How well do first-principles methods describe EuCu4As2 (R-3m)?

### Volume
| source | value | notes |
|---|---|---|
| r2SCAN+rVV10 | 15.93 Å³/atom | calculated |
| r2SCAN | 16.2 Å³/atom | calculated |
| lab | 16.71 Å³/atom | diffraction |